Computed values

At the DFT-LDA level, S5SbTa (space group Pm) (at 12 GPa) shows a mean atomic volume of 18.3 Å^3/atom. According to DFT (PBEsol), BCPr (space group I4mm) has a mean atomic volume of 15.1 Å^3/atom. According to DFT (PBE), Hf2MoN4Ti (space group P4mm) (at 3 GPa) has a mean atomic volume of 10.8 Å^3/atom. According to PET-OMAD-S (machine-learned potential), β-silicon nitride (+1.6% biaxial strain in the (11-20) plane) has a mean atomic volume of 10.7 Å^3/atom. Experiment gives unstrained Si3N4 (P63/m) a volume of 10.39 Å³/atom (200 K, diffraction).